DFT results

rhombohedral Ga₇P₂N₄Sb in R3m
functional: GGA-PBEsol
formation energy: -0.2 eV/atom

triclinic CsSnAlF₆ in P1
functional: PET-MAD-S 1.6+D3(BJ) (machine-learned potential)
lowest optical phonon at the zone centre (negative if imaginary): 32.37 cm⁻¹

CsBiS2 in R3m
functional: GGA-PBEsol
remark: without LO-TO splitting
highest zone-center phonon frequency: 248 cm-1

Hf2InC in R3m
functional: HSE
density of states within about 0.2 eV of the Fermi level: 0.183 states/eV per atom
mean Fermi velocity: 7.670 10⁵ m/s
energy relative to the P63/mmc structure: 30.26 meV/atom

SrMg2PtIn in I4mm
functional: GGA-PBEsol
lowest optical phonon at the zone centre (negative if imaginary): 70.39 cm⁻¹
resistivity from phonons at 300 K (in the basal plane): 17.00 μΩ cm
resistivity from phonons at 300 K (along c): 11.49 μΩ cm
electron-phonon coupling constant λ: 0.376
electrons' mean free path at 300 K: 8.863 nm

KAuCl2 in P63/mmc
functional: AM05
volume: 40 Å³/atom

monoclinic Ca₂Bi₂AlBO₈ in Cm
functional: MACE-MPA-0+D3(BJ) (machine-learned potential)
remark: doubtful: the cell and its end members may not have kept one structure
energy of mixing from CaBiBO4 and CaBiAlO4 in the C2/m structure: 22.99 meV/atom

fcc Au
functional: GGA-PBEsol
Poisson's ratio (Hill average): 0.433
longitudinal speed of sound in a polycrystal: 3.290 km/s
transverse speed of sound in a polycrystal: 1.128 km/s
elastic Debye temperature: 148.5 K
experiment: Poisson's ratio 0.423 (polycrystal, drawn rod, static lateral contraction), longitudinal speed of sound 3.24 km/s (polycrystal, 295 K), transverse speed of sound 1200 m/s (293 K, hard drawn), Debye temperature 170 K (3-layer polytype, calorimetric, Debye curve fitted where Cm = half of 3R)